At the r2SCAN+D3(BJ) level, Na2CsNbO4 (I-42m) (-3% biaxial strain in the (001) plane, other dimensions held) shows a strain energy of 13.43 meV per atom and an average in-plane stress (tensile positive) of -4.426 GPa.

At the MACE-MPA-0 (machine-learned potential) level, TaNb2N3 (P4/mmm, No. 123) shows a heat of formation of -0.75 eV atom⁻¹.

According to r²SCAN, LiTaIrAl (F-43m, No. 216) (P = 4 GPa) has a static dielectric constant of 30.1.

At the PET-OMAD-S (machine-learned potential) level, Ba6Se3TeS2 (C2/m) shows a heat of formation of -1.99 eV atom⁻¹.

According to PBEsol, Ca2CdZnSe4 (Amm2, No. 38) has a static dielectric constant of 8.7.

At the HSE06+BSE level, Si2CN4 (Aea2, No. 41) shows a binding energy of the lowest zero-momentum exciton of 1.831 eV and an index of refraction n at a wavelength of 589 nm accounting for electron-hole attraction of 1.901.

According to r²SCAN, HfV2O4 (I41/amd, No. 141) has an atomic volume of 10.3 Å3/atom.

At the r²SCAN level, KTaF6 (R-3m) shows a density of 4.465 g/cm^3, a mean NN distance of 2.021 Å, a cell parameter a of 7.553 Å, a unit-cell parameter c of 7.544 Å and a ⟨d⟩ from the K site to its 12 NNs of 2.942 Å.

At the LDA level, Ba2IrCu (R3m) shows an atomic volume of 32.0 Å3/atom.

Experiment gives Li2SiO3 (Cmc21) a formation enthalpy of -1648 kJ/mol (powder, 298.15 K, hydrofluoric acid solution calorimetry). According to r²SCAN, dilithium metasilicate (Cmc21, No. 36) has a heat of formation of -2.78 eV atom⁻¹.

According to r2SCAN+SOC, Ta8Ga (I4/mmm, No. 139) has a heat of formation of -0.06 eV atom⁻¹.

At the PBEsol level, PbTaNbO6 (Cm, No. 8) shows a hole effective mass mh* harmonically averaged over directions of 0.723 m0, a VRH shear modulus G of 45.25 GPa, a Young's modulus (Voigt–Reuss–Hill average) of 117.2 GPa, a highest Γ-point phonon frequency of the simulation cell of 820.2 1/cm, an energy relative to the composition-weighted average of PbNb2O6 and PbTa2O6 in their C2/m forms of -0.953 meV per atom and a polycrystalline Poisson's ratio ν (Hill average) of 0.295.

According to DD-r2SCANH, SrPbBr2Cl2 (P-4m2, No. 115) has a computed VBM–CBM gap of 4.87 eV.

According to r2SCAN+D3(BJ), Na2RaSiS4 (I-42m) has a hole effective mass mh* harmonically averaged over directions of 1.330 m0.

According to r²SCAN, Na3AuTe2 (R-3c, No. 167) has a conduction-band effective mass of 0.32 m0.

At the r²SCAN level, CoRuAu2 (I-4m2, No. 119) shows a total magnetic moment per atom of 1.05 Bohr magnetons per atom.